{"formula": "Ag2ZnC4N4S4", "sg": "C2/c", "case": "-1.5% [100] uniaxial strain", "xc": "DFT (PBEsol)", "lattice parameter a [Å]": 19.18, "lattice constant b [Å]": 7.853, "cell length c [Å]": 8.019, "mass density [g/cc]": 2.835, "avg. NN distance rNN [Å]": 1.526, "shortest C–X distance (X in the first shell) [Å]": 1.175}
{"formula": "Ge2CSe6", "sg": "C222", "xc": "PBEsol+D3", "formation energy from the elements [eV per atom]": 0.43}
{"formula": "cubic LaAlO3", "sg": "Pm-3m", "case": "-1% uniaxial strain along [110]", "xc": "DFT (PBE)", "V/N [Å^3/atom]": 11.0, "observed": "unstrained LaAlO3 (Pm-3m): volume 11.11 Å³/atom (diffraction)"}
{"formula": "TiSi2O6", "sg": "C2", "case": "-1% biaxial strain in the (100) plane", "xc": "DFT (r2SCAN)", "lowest optical-branch frequency at the BZ center (negative for an imaginary mode) [cm^-1]": 90.74, "average ε∞": 2.800, "long-wavelength index of refraction (isotropic average)": 1.673}
{"formula": "CdHgSTe", "sg": "P3m1", "case": "+0.5% uniaxial strain along [0001]", "xc": "PBEsol+D3", "remark": "without LO-TO splitting", "ω_max(Γ) [cm^-1]": 277}
{"formula": "AgAs2", "sg": "Pa-3", "xc": "DFT (r2SCAN)", "theoretical VBM–CBM gap [eV]": 0.00}
{"formula": "ordered Cd0.5Zn0.5Te", "sg": "P-4m2", "xc": "CHGNet 0.3.0 (machine-learned potential)", "lowest optical-branch frequency at the BZ center (negative for an imaginary mode) [cm^-1]": 25.25}
{"formula": "ordered Hf0.5Zr0.5Se2", "case": "two-dimensional crystal", "xc": "HSEsol", "ionization potential [eV]": 6.01}
{"formula": "Pb2ZrTiO6", "sg": "R3m", "xc": "DFT (r2SCAN)", "V/N [Å^3/atom]": 13.5}
{"formula": "La2ScTaO7", "sg": "Cmmm", "case": "lattice parameters set to La2LuTaO7 values", "xc": "DFT (PBE)", "avg. NN distance rNN [Å]": 2.160, "Sc-site bond length averaged over the 8 nearest neighbours [Å]": 2.491}
{"formula": "RbTiSSe", "sg": "Pmm2", "xc": "SevenNet-0 (machine-learned potential)", "V/N [Å^3/atom]": 31.9}
{"formula": "InSc2BN4", "sg": "Cm", "xc": "DFT (r2SCAN)", "electron effective mass m* [mₑ]": 0.21}
{"formula": "monoclinic WO3", "sg": "P21/c", "xc": "DFT (PBEsol)", "remark": "doubtful", "mh* (harmonic average over directions) [mₑ]": 1.875}
{"formula": "ScIn3O6", "sg": "R3", "case": "+3% biaxial strain in the (0001) plane", "xc": "GLLB-SC", "theoretical VBM–CBM gap [eV]": 3.89}
{"formula": "MgAl2", "sg": "P-3m1", "xc": "DFT (r2SCAN)", "theoretical VBM–CBM gap [eV]": 0.00}
{"formula": "Hf2GeSiO8", "sg": "I-4", "xc": "MACE-MPA-0 (machine-learned potential)", "polycrystalline shear modulus in the Voigt-Reuss-Hill approximation [GPa]": 96.48, "Young's modulus E in the Hill approximation [GPa]": 252.9, "elastic constant C11 [GPa]": 411.2, "elastic constant C12 [GPa]": 168.2, "elastic constant C13 [GPa]": 140.2, "elastic constant C33 [GPa]": 312.0}